We ran vdW-DF3-opt2 on columbite NiNb2O6 and found that its cell length a is 13.980 Å, its lattice parameter b is 5.682 Å and its c-axis length is 5.024 Å. Experimentally, NiNb2O6 (Pbcn) has a = 14.032, b = 5.687, c = 5.033 Å (diffraction, on the paper's own axes).